{"formula": "B1 RbCl", "xc": "DFT-PBEsol", "computed electronic band gap [eV]": 4.90, "experiment": "band gap 8.29 eV"}
{"formula": "rhombohedral NaN3", "case": "uniaxial [11-20] strain of +3%, laterally clamped", "xc": "HSE06@PBE", "computed electronic band gap [eV]": 5.28}
{"formula": "LuIn3", "sg": "No. 221", "xc": "PET-OMAD-S (machine-learned potential)", "isotropic shear modulus μ (Hill approximation) [GPa]": 19.61, "aggregate Young's modulus Y (VRH) [GPa]": 53.28, "single-crystal elastic constant C11 [GPa]": 80.59, "single-crystal elastic constant C12 [GPa]": 53.88, "single-crystal elastic constant C44 [GPa]": 25.37, "polycrystalline Poisson's ratio ν (Hill average)": 0.358}
{"formula": "YS", "sg": "Fm-3m", "case": "on the lattice of YSe", "xc": "DFT-PBEsol", "remark": "doubtful", "electron-phonon coupling constant λ": 2.112, "electron mean free path (EMFP) at room temperature [nm]": 1.649}
{"formula": "BaMg2Sb2", "sg": "No. 164", "case": "at p = 3 GPa", "xc": "HSE06@PBE", "computed direct band gap [eV]": 2.158}
{"formula": "HfZrTiN3", "sg": "No. 107", "xc": "DFT-PBE", "remark": "doubtful: it includes the strain energy of another functional's geometry", "formation enthalpy [eV per atom]": -1.90}
{"formula": "CaF2-type PtAl2", "xc": "PBE+rVV10L", "density of states N(E) averaged over approximately E_F ± 0.2 eV [states/eV per atom]": 0.396, "⟨v_F⟩ [10⁵ m/s]": 9.876, "direction-averaged Drude plasma frequency [eV]": 7.941, "direction-averaged ρλ [10⁻¹⁶ Ω m²]": 8.236}
{"formula": "stishovite (SiO2)", "sg": "No. 136", "case": "under uniaxial strain of +1% in the [110] direction", "xc": "DFT-PBEsol", "elastic strain energy [meV atom⁻¹]": 1.291, "uniaxial stress (tension positive) [GPa]": 5.394}
{"formula": "half-Heusler ZrPdSn", "xc": "DFT-PBEsol", "density ρ [g/cm^3]": 8.363, "mean distance to the closest neighbouring atom [Å]": 2.732, "a-axis length [Å]": 6.310, "avg. NN distance at the Zr site (4 neighbors) [Å]": 2.732, "experiment": "density 8.32 g/cm³ (AgAsMg type, powder, X-ray density), a = 6.321 Å (diffraction)"}
{"formula": "LuBi2O4Cl", "sg": "No. 123", "xc": "DFT-PBEsol", "remark": "without LO-TO splitting", "highest optical phonon frequency at Γ [cm-1]": 542}
{"formula": "LiAg7", "sg": "No. 225", "xc": "MACE-MPA-0 (machine-learned potential)", "lowest optical phonon frequency at Γ (imaginary shown as negative) [cm-1]": 56.22}
{"formula": "LaAgSb2", "sg": "No. 129", "xc": "DFT-PBEsol", "isotropic shear modulus μ (Hill approximation) [GPa]": 35.66, "aggregate Young's modulus Y (VRH) [GPa]": 91.57, "single-crystal elastic constant C11 [GPa]": 120.8, "single-crystal elastic constant C12 [GPa]": 57.17, "single-crystal elastic constant C13 [GPa]": 53.34, "single-crystal elastic constant C33 [GPa]": 80.98}